Computed values

[r2SCAN] tetragonal Nb2CrFe (P4/mmm): atomic volume = 14.7 A^3/atom
[r²SCAN+U+rVV10] triclinic Cr(NH3)3Br3 (P-1): atomic volume = 12.2 A^3/atom; vs observed: volume = 12.55 Å³/atom (293 K, diffraction)
[r2SCAN] orthorhombic Y3Pd3Cu2 (Cmcm): atomic volume = 19.6 A^3/atom
[r²SCAN+rVV10] tetragonal Ca2Sc2Bi2As (I4/mmm): atomic volume = 29.1 A^3/atom